r2SCAN+rVV10 gives CeOBr2 [P21/m] an EFG Vzz (Ce) of -18.2 ×10²¹ V/m², a (Vxx − Vyy)/Vzz at the Ce site of 0.77, an EFG Vzz (O) of -0.66 ×10²¹ V/m², a (Vxx − Vyy)/Vzz at the O site of 0.31, a magnitude of e²qQ/h at the O site of 0.408 MHz and a max. NQR freq. (O) of 0.120 MHz.
r²SCAN gives Zr4AlC3 [P63/mmc] an unscreened free-carrier plasma energy ħω_p of 3.09 eV, a smallest eigenvalue of the unscreened plasma frequency tensor of 1.62 eV, a lowest plasmon frequency of 16.71 eV, an absorptance averaged over the solar spectrum in the opaque limit of 50 %, a light transmittance τv of a 10 nm layer of 28 % and a spectral width of the indefinite-permittivity range of 0.00 eV.
r2SCAN+U gives CsSrNpCl6 [P-31c, trigonal] a site-projected magnetic moment of Np of 3.70 Bohr magnetons.
r²SCAN gives CoPd2Te4 [C2/m, monoclinic] an avg. Bader charge (Co) of 0.34 e, an avg. Bader charge (Pd) of -0.15 e and an avg. Bader charge (Te) of -0.01 e.
r²SCAN gives Ti3CuZn12 [P4/mmm, tetragonal] a second-order elastic constant C11 of 182 GPa, a second-order elastic constant C12 of 67.9 GPa, a second-order elastic constant C13 of 88.7 GPa, a second-order elastic constant C33 of 159 GPa, a second-order elastic constant C44 of 82.1 GPa and a second-order elastic constant C66 of 65.6 GPa.
r²SCAN gives Hf3ZrMn2 [P4/mmm, tetragonal] a real part of the relative permittivity at 633 nm of -5.3 and an imaginary part of the dielectric function at 633 nm of 19.
r2SCAN+U gives CeTiV2O6 [P1, triclinic] an atomic volume of 11.7 Å^3/atom.
r²SCAN predicts that LiYbS2 [R-3m, rhombohedral] has a G of 29.4 GPa, an E of 73.9 GPa, a Poisson coefficient of 0.26, a mass per unit volume of 5.15 g/cm³, a hydrostatic bulk modulus of 49.8 GPa and an A^U of 0.67.
r²SCAN gives Li2HfTiRh2Sn2 [P-4m2, tetragonal] a mh* (ab plane) of 0.89 m₀ and a mh* (∥ c) of 1.1 m₀.
When Fe3O2(BO3) (low-temperature charge-ordered ludwigite, doubled c, Pnma) is measured, the ordered moment is 3.3 μB (for Fe, 10 K, neutron powder diffraction). r2SCAN+U predicts that Fe3O2(BO3) [P2/m, monoclinic] has a largest sphere-integrated spin magnetisation of 4.01 Bohr magnetons.
r2SCAN+rVV10 gives KEuGeS4 [P2_1, monoclinic] a real part of the relative permittivity at 633 nm of 4.3 and an imaginary part of the dielectric function at 633 nm of 0.78.
r²SCAN gives Zr2Fe3Cu [P6_3/mmc, hexagonal] a density of states at the Fermi level of 0.72 per eV per atom.